We ran r²SCAN on ZnSnHgSe3 (P3m1) and found that its density of electronic states g(E) within roughly 0.2 eV on either side of the Fermi level is 0.203 states/eV per atom. We ran r²SCAN on RuCoZr2Si2 (C2/m) and found that its volume per atom is 15 Å3/atom. We ran r2SCAN+D3(BJ) on AlGaInTe3 (Cm) and found that its formation energy is -0.4 eV per atom. When Zn5Au2Y (Immm) (+0.75% biaxial strain in the (001) plane) is calculated with r²SCAN, the lattice parameter along the a axis is 3.751 Å, the b is 7.529 Å, the lattice parameter c is 10.06 Å, the density is 9.464 g cm⁻³, the average nearest-neighbour interatomic distance is 2.639 Å and the minimum first-shell distance around Au is 2.573 Å. We ran r2SCAN+SOC on MoB (I4_1/amd) (at 2 GPa) and found that its volume per atom is 10 Å3/atom. In the lab, MoB (I41/amd) at ambient pressure shows a volume of 10.23 Å³/atom (diffraction). When ZnPbOTe (P6_3mc) is calculated with PBEsol, the bulk modulus is 58 GPa. We ran r²SCAN on AlNa2H5 (P4/mmm) (+2.4% biaxial strain in the (110) plane) and found that its threshold energy for strong absorption (10 per micrometer) is 5.271 eV, its R(589 nm) is 7.558 %, its refractive index at 589 nm is 1.758, its k at 589 nm is 0.000, its refractive index at 193 nm is 2.571 and its k at 193 nm is 0.751. We ran AM05 on V2CoNiSi2 (P-4m2) (-0.5% biaxial strain in the (001) plane) (remark: doubtful) and found that its total magnetic moment per atom is 0.0 Bohr magnetons per atom. When TaSn2VTe7Se (Pm) (at 8 GPa) is calculated with rev-vdW-DF2, the density of electronic states g(E) within roughly 0.4 eV on either side of the Fermi level is 0.485 states/eV per atom. We ran PBEsol on SnCl2F (I4/mmm) (at 4 GPa) and found that its hole eff. mass (directional harmonic avg.) is 0.399 m₀. We ran r²SCAN on Ga2AuRh4Fe (P4/mmm) (+1.5% biaxial strain in the (001) plane) and found that its total magnetic moment per atom is 0.6 Bohr magnetons per atom. We ran PBEsol on Al6Ag5 (Immm) (at 1.5 GPa) and found that its first-shell Al bond distance (max.) is 3.239 Å and its (V − V0)/V0 is -1.631 %. We ran HISS on C2As2F12N2Te4 (P2_1/c) (at 2 GPa) (remark: doubtful) and found that its conduction-band effective mass is 1.87 m₀. We ran PBEsol on ZnCu2MgO4 (C2) and found that its volume per atom is 11 Å3/atom. We ran PBEsol on Al3Au2IrHf3 (P-62m) (at 12 GPa) and found that its calculated Eg is 0.0 eV. We ran PBEsol on NiRuDy (Imma) (-1.2% biaxial strain in the (100) plane) and found that its first-shell Ni bond distance (max.) is 2.563 Å and its relative change in the (100) interplanar spacing is 1.351 %. We ran r²SCAN on CaY2Pt3 (P4/mmm) and found that its calculated Eg is 0.0 eV. We ran r²SCAN on Lu4CO3 (Cmmm) (-3% biaxial strain in the (001) plane) and found that its first-shell O bond distance (max.) is 2.390 Å and its relative change in the (001) interplanar spacing is 1.870 %. We ran HSE06 on CdNa2SiSeS3 (P2) and found that its formation energy is -0.9 eV per atom. When C2F6Te (P2_1/m) is calculated with r2SCAN+D3(BJ) (remark: doubtful: it includes the strain energy of another functional's geometry), the formation energy is -1.3 eV per atom. When ordered Cd0.8Hg0.2Se (I-4) is calculated with MACE-MPA-0 (machine-learned potential), the Voigt–Reuss–Hill shear modulus is 12.71 GPa, the E_VRH is 34.35 GPa, the C11 is 52.11 GPa, the C12 is 29.52 GPa, the C13 is 33.97 GPa and the C33 is 47.79 GPa. We ran rev-vdW-DF2 on AlPtNiTi (F-43m) and found that its density of electronic states g(E) within roughly 0.2 eV on either side of the Fermi level is 0.852 states/eV per atom and its average Fermi velocity is 2.854 10⁵ m/s. We ran LAK on HgAs2 (Pna2_1) and found that its conduction-band effective mass is 0.12 m₀. When NbHfCS (P-6m2) is calculated with HSE06, the calculated Eg is 0.0 eV. When Al4SnSiTe2 (I-4) (+1% biaxial strain in the (001) plane) is calculated with TASK, the calculated Eg (direct) is 1.826 eV. When Ag5Eu4Sr (P4/mmm) is calculated with PET-OMat-S (machine-learned potential) (remark: without LO-TO splitting), the maximum zone-center phonon frequency (no LO-TO splitting) is 102 cm-1. When NaK3ZrSe2S2 (Cmm2) is calculated with PET-MAD-S 1.6+D3(BJ) (machine-learned potential), the Voigt–Reuss–Hill shear modulus is 3.33 GPa, the E_VRH is 8.93 GPa, the νH is 0.340, the aggregate compressional wave velocity VP is 2.917 km/s, the polycrystalline shear wave velocity is 1.435 km/s and the elastic Debye temperature θD is 128.8 K. When CuS (P63/mmc) is calculated with PBEsol, the density of electronic states g(E) within roughly 0.2 eV on either side of the Fermi level is 0.691 states/eV per atom, the average Fermi velocity is 4.769 10⁵ m/s and the relative total energy (C2/m phase taken as zero) is 46.13 meV per atom. When Al4Co2Sc3 (P-6) (no spin) is calculated with r²SCAN, the lattice parameter along the a axis is 7.292 Å, the lattice parameter c is 3.195 Å, the density is 4.071 g cm⁻³ and the average nearest-neighbour interatomic distance is 2.540 Å. We ran WC on InGaAl8As4P6 (Pm) (+1.5% biaxial strain in the (001) plane, other dimensions held) (remark: doubtful) and found that its conduction-band effective mass is 0.33 m₀. We ran r2SCAN+D3(BJ) on C4Cl6 (C2/m) (at 1.5 GPa) (remark: doubtful: two programs disagree under rVV10) and found that its conduction-band effective mass is 1.25 m₀. When Cs2Ca2PAs (P4mm) (on the lattice of Cs2Sr2PAs) is calculated with MACE-MPA-0 (machine-learned potential), the Voigt–Reuss–Hill shear modulus is 6.72 GPa, the E_VRH is 16.87 GPa, the C11 is 31.81 GPa, the C12 is 0.46 GPa, the C13 is 9.76 GPa and the C33 is 10.34 GPa.